Simulation summary

crystal  space group  system  experiment  theory  result
tetragonal NbWAl6  P4/mmm  at 16 GPa  -  r2SCAN  density of states within about 0.2 eV of the Fermi energy 0.349 states/eV per atom
monoclinic SnGeSiO6  P2  -  -  HSE06  calculated band gap Eg 4.76 eV
HfSn3O8  Cmmm  -1.5% biaxial strain in the (001) plane  -  PBE  unit-cell parameter a 6.734 Å; b lattice parameter 6.754 Å; c-axis lattice parameter 6.553 Å; D_calc 7.385 g/cm3; mean distance to the closest neighbouring atom 2.064 Å; minimum first-shell coordination distance d_min of Sn 2.062 Å
Heusler TiCo2Sn  Fm-3m  -  ordered moment 1.03 μB (for Co, Moment per Co)  LDA  Fermi-surface average of vF 1.914 10⁵ m/s; spin polarisation in the vicinity of the Fermi level -10.72 %; maximum local spin moment 0.756 μB
orthorhombic CoNiPAs  Pmm2  -  -  PET-OMat-S (machine-learned potential)  volume per atom 13.1 Å³ per atom
orthorhombic WMo3Te8  Pmm2  ε_biax = +0.8% in the (010) plane  -  LDA  calculated Eg^dir 0.830 eV
tetragonal Ba2TiSnO6  P4/mmm  ε_biax = -1.6% in the (100) plane  -  PET-OMat-S (machine-learned potential)  volume per atom 13.6 Å³ per atom
hexagonal NaSr2AsI2  P-6m2  -  -  HSE06@PBE  calculated Eg^dir 1.563 eV